Simulation summary

SevenNet-l3i5+D3(BJ) (machine-learned potential) run on selenium trioxide [P-421c, tetragonal] finished: volume = 15.4 A^3/atom [experimental value: volume 15.32 Å³/atom (diffraction)]
r²SCAN+D4 run on C14H4S12 [P21] finished: volume = 16.0 A^3/atom [experimental value: volume 16.21 Å³/atom (210 K, diffraction)]